DFT results

When ilmenite zinc tin trioxide is calculated with HSE06, the calculated band gap is 3.30 eV. When it is measured, the band gap is 3.7 eV (powder, optical absorption).

When P incorporated on the N sublattice (next to 3 Hf and 3 Sc) in TaHf3Sc4N8 (No. 166) (1 in every 16 substituted) is calculated with r2SCAN, the density of states within about 0.4 eV of the Fermi level is 0.256 states/eV per atom.

We ran HSEsol on a neutral Te self-interstitial in GaSc4Te2Se (No. 10) (32-site supercell) (remark: doubtful: a label or description may not fit the structure that was computed) and found that its density of states within about 0.4 eV of the Fermi level is 0.354 states/eV per atom.

When Co substituting for Fe (next to 4 Fe and 8 Ni) in Fe5Ni4 (I4/mmm) (1 in 15) is calculated with PBEsol+DMFT, the largest lasting moment of a d shell in the paramagnet is 2.167 μB and the largest instantaneous moment of a d shell is 2.560 μB.

We ran SevenNet-0 (machine-learned potential) on PdTcO4 (No. 14) and found that its volume is 11.3 Å³ per atom.

We ran PBEsol on Ti4Rh2Pt2Cu3AgAl4 (I-42m) and found that its volume is 14.2 Å³ per atom.

When the (11-20) surface of hexagonal gadolinium oxysulphide (No. 164) (film thickness 5.7 Å) is calculated with PBEsol+SOC, the largest spin moment on one atom is 6.735 μB and the largest orbital moment on one atom, in size is 0.029 μB.

When the (11-20) surface of HfScN2 (No. 166) (film thickness 9.5 Å) is calculated with HSE06, the density of states within about 0.2 eV of the Fermi level is 0.348 states/eV per atom.

When Sc substituting for Ag in chalcopyrite AgAlS2 (I-42d) (1 in 8) is calculated with HSE06, the substitution energy is 0.08 eV.

When Mn8Al7As (Fd-3m) (far pair) is calculated with r2SCAN, the density of states within about 0.4 eV of the Fermi level is 0.582 states/eV per atom, the spin polarisation near the Fermi level is -44.61 %, the net spin moment of the cell is 51.99 μB and the largest spin moment on one atom is 3.429 μB.

We ran r2SCAN on a neutral O self-interstitial in sodium aurate (No. 63) (48-atom supercell, elemental reference states) and found that its formation energy is 0.93 eV.

We ran mBEEF on Sb incorporated on the S sublattice (site 5 of 5) in Zn5Mg3S5Te3 (No. 156) (1 in every 15 substituted) (remark: doubtful: it includes the strain energy of another functional's geometry) and found that its substitution energy is 2.50 eV.

When the neutral Pt vacancy (site 3 of 4) in BiSn2Pt9 (No. 123) (24-atom supercell, elemental reference states) is calculated with PET-OMat-S (machine-learned potential), the formation energy is 0.67 eV.

We ran HSE06 on Si incorporated on the Ga sublattice (site 4 of 4) in Ga9TiSc2 (No. 123) (1 in every 18 substituted) and found that its substitution energy is 0.62 eV.

When a neutral F interstitial in Rb2LiCdF6 (Fm-3m) (40-atom cell) is calculated with r2SCAN (remark: doubtful: the average over energy may be far from the value at the Fermi level itself, and can even change the other way), the density of states within about 0.4 eV of the Fermi level is 0.437 states/eV per atom.

We ran HSE06 on tribarium silicate (No. 140) and found that its calculated widest gap near the Fermi level is 5.018 eV and its calculated gap between filled and empty levels is 5.018 eV.

We ran r2SCAN on the (11-20) surface of In2Mg2Sr2Ba (No. 166) (film thickness 5.2 Å) and found that its mean distance to the nearest neighbour is 3.121 Å, its distance between the film's outermost nuclei is 3.311 Å and its shortest distance between two atoms is 2.800 Å.

We ran PBEsol on Cd incorporated on the W sublattice in D019 Ir3W (No. 194) (1 in every 6 substituted) and found that its density of states within about 0.4 eV of the Fermi level is 0.473 states/eV per atom.

When LaRb3Cl6 (No. 12) is calculated with PET-OMAD-S (machine-learned potential) (remark: without LO-TO splitting), the highest zone-center phonon frequency is 225 cm⁻¹.

We ran r2SCAN on the (100) surface of PdCoCaGe2 (No. 119) (film thickness 4.1 Å) and found that its density of states within about 0.2 eV of the Fermi level is 0.710 states/eV per atom, its spin polarisation near the Fermi level is -15.43 % and its largest spin moment on one atom is 1.537 μB.

We ran mBJ on Hf incorporated on the vanadium sublattice in trizinc divanadate (No. 64) (1 in every 4 substituted) and found that its calculated widest gap near the Fermi level is 2.838 eV and its calculated gap between filled and empty levels is 0.000 eV. As measured, undoped Zn3V2O8 (Cmce) has a band gap of 2.96 eV (powder, UV-vis absorption edge with integrating sphere).

When the (010) surface of CuAuSr2 (No. 11) (film thickness 6.7 Å) is calculated with HSE06, the calculated band gap is 0.00 eV.

When Sc incorporated on the Hf sublattice in HfYGe (No. 129) (1 in every 8 substituted) is calculated with AM05 (remark: doubtful: it includes the strain energy of another functional's geometry), the substitution energy is -0.06 eV.

We ran PBEsol on the neutral Sb vacancy (site 2 of 3) in CuRh3Ca2Sb4 (No. 115) (30-atom supercell, elemental reference states) and found that its formation energy is 1.87 eV.

When a neutral Ga vacancy (next to 2 N) in Ga4NAs3 (Amm2) (32-atom cell) is calculated with HSE06, the density of states within about 0.4 eV of the Fermi level is 0.234 states/eV per atom.

When the (10-11) surface of hexagonal lanthanum sesquioxide (film thickness 8.9 Å) is calculated with HISS+SOC, the calculated smallest direct gap is 2.553 eV. Experimentally, La2O3 (C-form, Ia-3) has an optical gap of 5.6 eV (film, onset of strong absorption, UV absorption edge).

We ran LDA on B incorporated on the Ga sublattice (next to 3 N) in AlGaNAs (No. 8) (1 in every 9 substituted) (remark: doubtful: it includes the strain energy of another functional's geometry) and found that its substitution energy is 0.57 eV.

When CoAuAgSn2 (P3m1) is calculated with SevenNet-0 (machine-learned potential) (remark: doubtful: it relaxed to a cell whose proportions differ from the given one's by over 8%), the formation energy is 0.06 eV per atom.

When the (0001) surface of Sn3Au2 (No. 194) (film thickness 6.6 Å) is calculated with PBEsol, the work function is 4.07 eV.

When Ga3InN2Sb2 (No. 5) is calculated with LDA, the density of states within about 0.4 eV of the Fermi level is 0.161 states/eV per atom.

We ran LDA on neutral antisite Sn on the Ge sublattice (site 3 of 8) in SnGe4Si (No. 1) (24-site supercell) and found that its density of states within about 0.4 eV of the Fermi level is 0.063 states/eV per atom.

We ran r2SCAN on the (110) surface of CuSr2 (No. 139) (film thickness 8.0 Å) and found that its surface energy is 0.48 J/m².